At the PET-MAD-S 1.6+D3(BJ) (machine-learned potential) level, trigonal HgB$_2$C$_8$N$_8$ [P-3m1] (at 1 GPa) shows a volume of 15.8 Å³/atom.
At the r²SCAN level, scheelite-type BaMoO$_4$ (-1.5% uniaxial strain along [100]) shows a calculated smallest direct gap of 4.453 eV. As measured, unstrained BaMoO4 (scheelite, I41/a) has an optical gap of 4.5 eV (powder, ball-milled 5 h at 500 rpm, crystallite size 24 nm, UV-Vis absorption).
At the DD-PBE0 level, tetragonal KCoC$_4$O$_4$ [I-4] shows a calculated smallest direct gap of 6.869 eV.
According to WC, HfTa3Si2Ge2 [Pm] has a density of states within about 0.2 eV of the Fermi level of 0.544 states/eV per atom.
According to PBEsol, tetragonal UAsS [I4/mmm] has a net magnetic moment of 0.71 μB/atom. When UAsS (P4/nmm) is measured, the saturation moment per atom is 0.39 μB (4.2 K, spontaneous moment from easy-axis magnetisation).
At the r2SCAN+D3(BJ) level, C16H30Si2 [P-1] (at 1 GPa) (remark: doubtful: two programs disagree under rVV10) shows a lattice constant b of 8.522 Å and a change in volume of -8.500 %. As measured, C16H30Si2 (P-1) has a = 6.363, b = 8.963, c = 9.157 Å (single crystal, 178 K, single-crystal X-ray diffraction, on the paper's own axes).
According to r²SCAN, tetragonal Sr$_4$Sc$_2$C [I4$_1$/amd] (at 3 GPa) has a change in volume of -11.02 %.
At the MS0 level, tetragonal ZrRh$_2$Cu [I4/mmm] shows a formation energy of -0.55 eV/atom.